Benchmark for Dy3(SeO3)4F (P63mc)

Volume: calculated: DFT (r2SCAN) 15.71 Å³/atom | expt.: 15.95 Å³/atom (diffraction)